First-principles data

r²SCAN+rVV10 run on Hg3Mg8NbTe12 (P1) finished: bulk elastic modulus = 39 GPa
DFT (r2SCAN) run on Er6Ge2MgS14 (P3) finished: bulk elastic modulus = 68 GPa
DFT-PBEsol run on Al5GeZr2 (Cmmm) finished: bulk elastic modulus = 112 GPa
DFT (LDA) run on Tc4GeAs6Te (Pm) finished: bulk elastic modulus = 153 GPa
r²SCAN+rVV10 run on MgPd2Te6 (R-3) finished: bulk elastic modulus = 52 GPa
DFT (r2SCAN) run on HfPt5Be (P4/mmm) finished: bulk elastic modulus = 231 GPa
r²SCAN+rVV10 run on ClO3PbV (Pnma) finished: bulk elastic modulus = 50 GPa
r²SCAN+D4 run on Bi2Te3 (dibismuth tritelluride) (C2/m) finished: bulk elastic modulus = 22 GPa [observed: Bi2Te3 (R-3m): bulk modulus 28.1 GPa (powder, equation-of-state fit below 3.2 GPa)]
DFT (r2SCAN) run on LiSc4Si3TeY3 (P4/nmm) finished: bulk elastic modulus = 64 GPa
r²SCAN+rVV10 run on Al7Ge2P7 (R3m) finished: bulk elastic modulus = 87 GPa
DFT (r2SCAN) run on Li8Te12Th3Zr (P2) finished: bulk elastic modulus = 25 GPa
r²SCAN+D4 run on CdF2·2H2O (C2221) finished: bulk elastic modulus = 57 GPa